We ran PET-OMat-S (machine-learned potential) on rhombohedral bismuth and found that its atomic volume is 36.7 Å3/atom. In the lab, it shows a volume of 35.38 Å³/atom (diffraction).